Computed values

We ran r2SCAN meta-GGA on aluminum monophosphide (AlP) (P4₂/mnm, No. 136) (-3% (100) biaxial strain) and found that its volume is 20.8 Å³/atom. We ran r2SCAN+rVV10 on LuAuO2 (P63/mmc) and found that its volume is 15.4 Å³/atom. We ran DFT (PBEsol) on C₂O₆SrZn (R3̄, No. 148) and found that its volume is 11.5 Å³/atom. We ran SevenNet-0 (machine-learned potential) on GdHO (P4/nmm, No. 129) and found that its volume is 11.6 Å³/atom. We ran r2SCAN+rVV10 on BaCl₂O₄Sb₂Sr (Amm2, No. 38) and found that its volume is 19.6 Å³/atom. When NaKSeO4 (I-4) is calculated with r2SCAN meta-GGA, the volume is 20.4 Å³/atom. We ran DFT (PBEsol) on As₂B₅Sb₃ (Imm2, No. 44) and found that its volume is 16.0 Å³/atom. We ran HSEsol+SOC on AgLiO₂ (C2/c, No. 15) and found that its volume is 11.4 Å³/atom. When Y3AlO (Pm-3m) is calculated with HSE06 hybrid DFT, the volume is 20.9 Å³/atom. When gallium(II) oxide (GaO) (F4̄3m, No. 216) is calculated with GFN1-xTB (tight binding), the volume is 16.0 Å³/atom. When AlAuTe₂ (I4̄2d, No. 122) is calculated with Hartree-Fock, the volume is 32.8 Å³/atom. We ran DFT (PBEsol) on AsGa₈P₇ (P3m1, No. 156) and found that its volume is 20.4 Å³/atom. When AgCuCdGeSe4 (I-4) is calculated with r2SCAN meta-GGA, the volume is 24.7 Å³/atom. We ran DFT (PBEsol) on TiTaCoAl5 (P4/mmm) (remark: not the ground state) and found that its volume is 15.1 Å³/atom. We ran SOGGA on Mg₄PbSSe₂Te₂ (Cm, No. 8) and found that its volume is 23.2 Å³/atom. We ran r2SCAN meta-GGA on stannite copper cadmium tin selenide and found that its volume is 24.5 Å³/atom. Measurements on it find a volume of 24.26 Å³/atom (diffraction).